First-principles data

W₃SiN₆ (P2₁, #4) | r2SCAN meta-GGA | ΔHf: -0.69 eV atom⁻¹
Nb₂Tl₂O₇ (Fd3̄m, #227) | r2SCAN meta-GGA | ΔHf: -2.12 eV atom⁻¹
Sc₂FeCuO₆ (P2/m, #10) | r2SCAN+U | net spin moment: 0.00 μ_B/atom
Tl2TiO5 (Pnma) | r2SCANh | volume per atom: 12.7 A^3/atom
K2GaAlS4 (I-4) | r2SCAN meta-GGA | ΔHf: -1.33 eV atom⁻¹
MoCs₈As₁₄O₄ (C2, #5), start: HSE06 | GW (G₀W₀@HSE06) | computed bandgap: 2.86 eV
Ti4NbN4 (I4/m) | r2SCAN meta-GGA | density ρ: 5.89 g/cm^3 | formation energy with respect to competing phases: 31 meV/atom | E_coh: 6.63 eV atom⁻¹ | density of states at the Fermi level: 0.43 per eV per atom
Sr3Sc3Sb4 (P21/m) | r2SCAN meta-GGA | volume per atom: 32.6 A^3/atom
In₂Te₃ (Imm2, #44) | r2SCAN+rVV10 | density ρ: 5.64 g/cm^3 | E_coh: 2.97 eV atom⁻¹; vs expt.: In2Te3 (F-43m): cohesive energy = 2.72 eV per atom (heats of formation); In2Te3 (sphalerite, F-43m): density = 5.8 g/cm³ (high-temperature form)
BiPO₄ (C2/c, #15) | HSE06 hybrid DFT | computed direct gap Eg^dir: 4.90 eV | computed band gap including spin-orbit coupling: 4.04 eV; vs expt.: BiPO4 (P21/c): band gap = 3.87 eV (powder, diffuse reflectance)
RuLu₂O₆ (P2₁2₁2₁, #19) | r2SCAN meta-GGA | density ρ: 8.25 g/cm^3 | formation energy with respect to competing phases: 33 meV/atom | E_coh: 6.11 eV atom⁻¹
CuSrO₃(100) surface (Pm3̄m, #221) | r2SCAN meta-GGA | E_surf: 0.54 J m-2
Sc₂CuTe₂F₄ (C2/m, #12) | r2SCAN+rVV10 | volume per atom: 20.0 A^3/atom
VEuNd₂Se₆ (Pnn2, #34) | r2SCAN meta-GGA (remark: 4f moments left out; the magnetic order is undecided) | largest atom-resolved magnetic moment: 6.63 μ_B | volume magnetization μ0M: 0.20 T | Fermi-level spin polarization magnitude: 58 % | min(E_non-FM) − EFM: 0.0 meV per magnetic atom
FeNi3 (P63/mmc), (10-10) surface | r2SCAN meta-GGA | E_surf: 2.40 J m-2
LiK₂CsGe₃Si (Pnma, #62) | HSE06 hybrid DFT | computed direct gap Eg^dir: 1.98 eV | computed band gap including spin-orbit coupling: 1.91 eV
VMn₂S₃ (Pbcm, #57) | r2SCAN+rVV10 | ΔHf: -1.18 eV atom⁻¹
elpasolite MoNaCs₂Cl₆ | r2SCAN+U+rVV10 | compression modulus: 27 GPa
VSnO₃F (P2₁, #4) | r2SCAN+rVV10 | density ρ: 5.73 g/cm^3 | formation energy with respect to competing phases: 15 meV/atom | E_coh: 5.44 eV atom⁻¹ | density of states at the Fermi level: 0.04 per eV per atom
FeF₃ (P6₃/m, #176) | r2SCAN+U | largest atom-resolved magnetic moment: 4.08 μ_B | volume magnetization μ0M: 0.36 T | min(E_non-FM) − EFM: -87 meV per magnetic atom; vs expt.: FeF3 (R-3c): saturation magnetisation = 0.004 T (300 K, weak ferromagnetic moment); FeF3 (pyrochlore, Fd-3m): ordered moment = 3.32 μB (for Fe, neutron diffraction)
Zn₂CuRh(331) surface (Fm3̄m, #225) | r2SCAN meta-GGA | E_surf: 1.54 J m-2
Ta₂FeO₆ (P1̄, #2) | r2SCAN+U+rVV10 | volume per atom: 12.4 A^3/atom; vs expt.: Ta2FeO6 (P42/mnm): volume = 11.58 Å³/atom (diffraction)
YMnNi4 (F-43m) | r2SCAN meta-GGA | shear modulus: 60 GPa | modulus of elasticity in tension: 158 GPa
InPdF₅ (P2₁/c, #14) | r2SCAN meta-GGA | ΔHf: -2.16 eV atom⁻¹
CoMgSb₂ (P3, #143) | r2SCAN+rVV10 (remark: the magnetic order is undecided) | largest atom-resolved magnetic moment: 1.51 μ_B | volume magnetization μ0M: 0.12 T | Fermi-level spin polarization magnitude: 18 % | min(E_non-FM) − EFM: 0.0 meV per magnetic atom
Ta2Se3 (P21/m) | r2SCAN meta-GGA | net spin moment: 0.00 μ_B/atom
C2NF3 (R3m), gap: G0W0 | G₀W₀@r2SCAN | computed smallest direct gap from G₀W₀, neglecting the electron–hole interaction: 13.07 eV
CrB2 (R-3m) | r2SCAN meta-GGA | density ρ: 5.23 g/cm^3 | formation energy with respect to competing phases: 19 meV/atom | E_coh: 5.62 eV atom⁻¹ | density of states at the Fermi level: 0.33 per eV per atom; vs expt.: CrB2 (P6/mmm): density = 5.22 g/cm³ (pycnometry)
VAu₃O₄ (P3̄m1, #164) | r2SCAN meta-GGA | ΔHf: -0.90 eV atom⁻¹
Be₂ZnTe₃ (C2, #5) | r2SCAN+rVV10 | ΔHf: -0.48 eV atom⁻¹
Fe₁₃Si₂ (P1̄, #2) | derived from a Pourbaix diagram (r2SCAN, with tabulated energies of ions and oxides) | max. ΔG_pbx per Fe atom (pH 0, −0.2 to 0.2 V): 2.31 eV
Ga₃MoZr (Pc, #7) | DFT (PBEsol) | volume per atom: 16.0 A^3/atom